Simulation summary

Q: What does r2SCAN+rVV10 give for Ba2RhIrSb2 (P-4m2)?
A: The atomic volume is 27.4 Å3/atom.

Task: estimate the r²SCAN result for PtIr3 (Pm-3m).
Answer: atomic volume 14.5 Å3/atom

Experimentally, ScNa3Br6 (P-31c) has a volume of 29.78 Å³/atom (diffraction).
Q: What does HSE give for ScNa3Br6 (P21/c)?
A: The atomic volume is 28.6 Å3/atom.

Q: What does r²SCAN give for InLuS3 (Cmc21)?
A: The atomic volume is 25.7 Å3/atom.

Task: estimate the r²SCAN result for Ga2ZnRuNi2 (P-3m1).
Answer: atomic volume 12.4 Å3/atom

Task: estimate the r2SCAN+rVV10 result for BiZr2 (I4/mmm).
Answer: atomic volume 23.3 Å3/atom

Task: estimate the r²SCAN result for ordered K0.8Li1.2O (I4/mmm).
Answer: atomic volume 12.0 Å3/atom

Measurements on UAl3 (Pm-3m) find a volume of 19.23 Å³/atom (diffraction).
Task: estimate the r²SCAN result for AuCu3-type uranium trialuminide.
Answer: atomic volume 19.7 Å3/atom

Q: What does r2SCAN+rVV10 give for BaHg2BeS4 (I222)?
A: The atomic volume is 23.3 Å3/atom.

Task: estimate the r²SCAN result for Y2Co2I (R-3m).
Answer: atomic volume 23.7 Å3/atom

Task: estimate the r²SCAN result for Re47Nb (P-62m).
Answer: atomic volume 14.8 Å3/atom

Q: What does r2SCAN+U give for Mn12Bi2O25 (I4/m)?
A: The atomic volume is 10.8 Å3/atom.

Task: estimate the r²SCAN result for Al5Y2C5 (R3m).
Answer: atomic volume 12.8 Å3/atom

Q: What does r2SCAN+rVV10 give for Ge5O8F4 (P2/m)?
A: The atomic volume is 9.9 Å3/atom.

Q: What does r²SCAN give for NiMg2Si (P63/mmc)?
A: The atomic volume is 15.6 Å3/atom.

Task: estimate the GGA-PBEsol result for Rh3Tc3NaP4 (P-6m2).
Answer: atomic volume 13.8 Å3/atom

Task: estimate the r2SCAN+rVV10 result for GeOF2 (Cmcm).
Answer: atomic volume 10.5 Å3/atom

Q: What does r²SCAN give for Rh3La2Li (R-3m)?
A: The atomic volume is 18.5 Å3/atom.

Q: What does r²SCAN give for Ni4Pr3Sr (P21/m)?
A: The atomic volume is 23.3 Å3/atom.

Task: estimate the r²SCAN result for Ga2Ir3Ge5 (I4/mmm).
Answer: atomic volume 16.5 Å3/atom

Task: estimate the r2SCAN+rVV10 result for Hf2P3Se (P4/nmm).
Answer: atomic volume 17.8 Å3/atom

Q: What does r²SCAN give for AcYS2 (R-3m)?
A: The atomic volume is 24.6 Å3/atom.

Q: What does r2SCAN+rVV10 give for ordered Zr0.75Ti0.25As (Pm-3m)?
A: The atomic volume is 19.6 Å3/atom.

Q: What does r²SCAN give for SnZrHf (I4/mmm)?
A: The atomic volume is 22.6 Å3/atom.

Q: What does r²SCAN give for Er3Pt4 (R-3)?
A: The atomic volume is 19.7 Å3/atom.

Q: What does r²SCAN give for AlNiGd (P-62m)?
A: The atomic volume is 18.3 Å3/atom.

Q: What does r2SCAN+D4 give for BiZnO2Cl (P21/m)?
A: The atomic volume is 18.1 Å3/atom.

Task: estimate the GGA-PBE result for yttrium monoxide (Fm-3m).
Answer: atomic volume 14.0 Å3/atom

Q: What does GGA-PBEsol give for ScNi3Ru3P4 (Pm)?
A: The atomic volume is 12.6 Å3/atom.

Q: What does r²SCAN give for Ni31Ge6Si6 (P321)?
A: The atomic volume is 11.0 Å3/atom.

Q: What does GGA-PBE give for AgBa2Ge (Pmmn)?
A: The atomic volume is 35.4 Å3/atom.

Task: estimate the r²SCAN result for PbRh2Th2 (Immm).
Answer: atomic volume 23.1 Å3/atom